{"formula": "MnWAl2", "sg": "P4/mmm", "xc": "PET-OMat-S (machine-learned potential)", "second-order elastic constant C44 [GPa]": 107.4, "νH": 0.276, "polycrystalline longitudinal sound velocity [km/s]": 5.279, "polycrystalline transverse sound velocity [km/s]": 2.937, "ΘD (elastic) [K]": 399.1}
{"formula": "NaCl-type scandium monosulfide", "xc": "GGA-PBEsol", "second-order elastic constant C44 [GPa]": 34.90}
{"formula": "RuNiCuAl2", "sg": "I4mm", "xc": "MACE-MPA-0 (machine-learned potential)", "second-order elastic constant C44 [GPa]": 99.09, "νH": 0.330}
{"formula": "Zn2SnSiO6", "sg": "R3", "xc": "rigid-ion Morse (force field)", "second-order elastic constant C44 [GPa]": 41.57, "νH": 0.313}
{"formula": "trigonal ZrSi5C6", "sg": "P31m", "xc": "PET-OMAD-S+D3(BJ) (machine-learned potential)", "second-order elastic constant C44 [GPa]": 117.7, "νH": 0.253, "polycrystalline longitudinal sound velocity [km/s]": 9.777, "polycrystalline transverse sound velocity [km/s]": 5.624, "ΘD (elastic) [K]": 836.9}
{"formula": "trigonal FePdCo", "sg": "P-3m1", "xc": "MACE-MPA-0 (machine-learned potential)", "second-order elastic constant C44 [GPa]": 58.12, "νH": 0.324, "polycrystalline longitudinal sound velocity [km/s]": 5.170, "polycrystalline transverse sound velocity [km/s]": 2.641, "ΘD (elastic) [K]": 374.3}
{"formula": "Co5Pd", "sg": "P-3m1", "xc": "EAM (force field)", "second-order elastic constant C44 [GPa]": 58.36, "νH": 0.352, "polycrystalline longitudinal sound velocity [km/s]": 5.313, "polycrystalline transverse sound velocity [km/s]": 2.538, "ΘD (elastic) [K]": 372.3}
{"formula": "hexagonal NbHfN2", "sg": "P-6m2", "xc": "PET-OMat-S (machine-learned potential)", "second-order elastic constant C44 [GPa]": 156.7, "νH": 0.232, "polycrystalline longitudinal sound velocity [km/s]": 6.910, "polycrystalline transverse sound velocity [km/s]": 4.081, "ΘD (elastic) [K]": 596.8}
{"formula": "tetragonal Mn2SiO4 (manganese orthosilicate)", "sg": "I-42m", "xc": "PET-OMat-S (machine-learned potential)", "remark": "not the ground state", "second-order elastic constant C44 [GPa]": 32.73, "νH": 0.368, "polycrystalline longitudinal sound velocity [km/s]": 5.967, "polycrystalline transverse sound velocity [km/s]": 2.725, "ΘD (elastic) [K]": 377.2, "expt.": "Mn2SiO4 (Pnma): Poisson's ratio = 0.315 (300 K, isotropic aggregate average, from elastic constants), Debye temperature = 533 K (single crystal, from elastic constants, mean sound speed from measured single-crystal elastic constants); Mn2SiO4 (olivine, Pnma): longitudinal speed of sound = 6.988 km/s (single crystal, 298 K, Hill average of single-crystal constants, resonance), transverse speed of sound = 3.636 km/s (single crystal, 298 K, Hill average of single-crystal constants, resonance)"}
{"formula": "rhombohedral MgY2P2Br2", "sg": "R3m", "xc": "PET-OMat-S (machine-learned potential)", "second-order elastic constant C44 [GPa]": 9.95, "νH": 0.336, "polycrystalline longitudinal sound velocity [km/s]": 3.822, "polycrystalline transverse sound velocity [km/s]": 1.901, "ΘD (elastic) [K]": 206.4}
{"formula": "trigonal SiGe", "sg": "P3m1", "xc": "GFN1-xTB (tight binding)", "second-order elastic constant C44 [GPa]": 35.69, "νH": 0.282, "HV (empirical estimate) [GPa]": 6.037, "polycrystalline longitudinal sound velocity [km/s]": 6.024, "polycrystalline transverse sound velocity [km/s]": 3.319, "ΘD (elastic) [K]": 387.0}
{"formula": "trigonal BiTe (bismuth monotelluride)", "sg": "P-3m1", "case": "using the SbTe cell parameters", "xc": "rVV10", "second-order elastic constant C44 [GPa]": 42.10, "νH": 0.285}
{"formula": "rhombohedral Zn2Li2NP", "sg": "R3m", "xc": "SevenNet-0 (machine-learned potential)", "second-order elastic constant C44 [GPa]": 40.90}
{"formula": "hexagonal ScTlS2", "sg": "P6_3/mmc", "xc": "SevenNet-0 (machine-learned potential)", "second-order elastic constant C44 [GPa]": 11.63, "νH": 0.320, "polycrystalline longitudinal sound velocity [km/s]": 3.425, "polycrystalline transverse sound velocity [km/s]": 1.761, "ΘD (elastic) [K]": 205.1}
{"formula": "Ba2ZrSnSe6", "sg": "P4/mmm", "xc": "MACE-MPA-0 (machine-learned potential)", "second-order elastic constant C44 [GPa]": 4.64}
{"formula": "tetragonal Pb2GeSiO8", "sg": "I-4", "xc": "SevenNet-l3i5 (machine-learned potential)", "second-order elastic constant C44 [GPa]": 17.23, "νH": 0.385, "polycrystalline longitudinal sound velocity [km/s]": 4.304, "polycrystalline transverse sound velocity [km/s]": 1.859, "ΘD (elastic) [K]": 276.5}
{"formula": "trigonal Zn2YbSb2", "sg": "P-3m1", "xc": "PET-OMat-S (machine-learned potential)", "remark": "doubtful: it relaxed to a cell whose proportions differ from the given one's by over 8%", "second-order elastic constant C44 [GPa]": 32.71, "νH": 0.378, "polycrystalline longitudinal sound velocity [km/s]": 3.238, "polycrystalline transverse sound velocity [km/s]": 1.434, "ΘD (elastic) [K]": 165.3, "expt.": "Debye temperature = 204 K (trigonal CaAl2Si2 type, calorimetric, specific heat)"}
{"formula": "trigonal Ca2PCl", "sg": "P3m1", "xc": "PET-MAD-S 1.6 (machine-learned potential)", "second-order elastic constant C44 [GPa]": 2.09, "νH": 0.388}
{"formula": "cubic InPd", "sg": "Pm-3m", "xc": "GGA-PBE", "second-order elastic constant C44 [GPa]": 45.08, "νH": 0.386, "polycrystalline longitudinal sound velocity [km/s]": 3.858, "polycrystalline transverse sound velocity [km/s]": 1.661, "ΘD (elastic) [K]": 213.3}
{"formula": "simple cubic bismuth", "case": "pressure: 0.5 GPa", "xc": "WC", "second-order elastic constant C44 [GPa]": 5.91}
{"formula": "trigonal Ge3Pb2C3", "sg": "P3m1", "xc": "PET-OMat-S (machine-learned potential)", "second-order elastic constant C44 [GPa]": 10.07}
{"formula": "IrNiCu", "sg": "P3m1", "xc": "PET-OMat-S (machine-learned potential)", "second-order elastic constant C44 [GPa]": 76.65, "νH": 0.303, "polycrystalline longitudinal sound velocity [km/s]": 4.979, "polycrystalline transverse sound velocity [km/s]": 2.644, "ΘD (elastic) [K]": 377.1}
{"formula": "TiMoN2", "sg": "P63/mmc", "xc": "PET-OMat-S (machine-learned potential)", "second-order elastic constant C44 [GPa]": 214.9, "νH": 0.226, "polycrystalline longitudinal sound velocity [km/s]": 8.924, "polycrystalline transverse sound velocity [km/s]": 5.310, "ΘD (elastic) [K]": 816.5}
{"formula": "tetragonal In2PAs", "sg": "I-42d", "xc": "GGA-PBE", "remark": "doubtful", "second-order elastic constant C44 [GPa]": 34.32, "νH": 0.289, "HV (empirical estimate) [GPa]": 3.971, "polycrystalline longitudinal sound velocity [km/s]": 4.220, "polycrystalline transverse sound velocity [km/s]": 2.298, "ΘD (elastic) [K]": 251.4}
{"formula": "rhombohedral SnPbTi2O6", "sg": "R-3", "xc": "SevenNet-l3i5 (machine-learned potential)", "second-order elastic constant C44 [GPa]": 18.91, "νH": 0.327, "polycrystalline longitudinal sound velocity [km/s]": 4.691, "polycrystalline transverse sound velocity [km/s]": 2.378, "ΘD (elastic) [K]": 316.4}
{"formula": "Pt", "sg": "Fm-3m", "xc": "GGA-PBE", "second-order elastic constant C44 [GPa]": 62.86, "νH": 0.398, "polycrystalline longitudinal sound velocity [km/s]": 3.947, "polycrystalline transverse sound velocity [km/s]": 1.622, "ΘD (elastic) [K]": 218.8, "expt.": "C44 = 76.5 GPa (single crystal, 300 K), Poisson's ratio = 0.38 (fcc), longitudinal speed of sound = 3.96 km/s (polycrystal, 293 K), transverse speed of sound = 1730 m/s (293 K), Debye temperature = 233 K (calorimetric)"}
{"formula": "CsCl-type AgY", "xc": "r²SCAN", "second-order elastic constant C44 [GPa]": 34.26, "νH": 0.312, "polycrystalline longitudinal sound velocity [km/s]": 4.064, "polycrystalline transverse sound velocity [km/s]": 2.124, "ΘD (elastic) [K]": 245.8, "expt.": "C44 = 37.2 GPa (300 K, experiment quoted from Morris et al. 2004)"}
{"formula": "hexagonal PbAuNd", "sg": "P6_3mc", "xc": "MACE-MPA-0 (machine-learned potential)", "second-order elastic constant C44 [GPa]": 41.08, "νH": 0.281, "polycrystalline longitudinal sound velocity [km/s]": 3.118, "polycrystalline transverse sound velocity [km/s]": 1.722, "ΘD (elastic) [K]": 191.6}
{"formula": "tetragonal AlTlSb2", "sg": "P-4m2", "case": "using the InAlSb2 cell parameters", "xc": "GGA-PBEsol", "second-order elastic constant C44 [GPa]": 26.96, "νH": 0.324, "polycrystalline longitudinal sound velocity [km/s]": 3.507, "polycrystalline transverse sound velocity [km/s]": 1.791, "ΘD (elastic) [K]": 188.5}
{"formula": "trigonal AlHf2C3", "sg": "P-3m1", "xc": "SevenNet-l3i5 (machine-learned potential)", "second-order elastic constant C44 [GPa]": 92.20}
{"formula": "PtNi2Fe3", "sg": "P3m1", "xc": "EAM (force field)", "second-order elastic constant C44 [GPa]": 54.27}
{"formula": "B2NAs", "sg": "P3m1", "xc": "PET-OMat-S (machine-learned potential)", "second-order elastic constant C44 [GPa]": 107.0}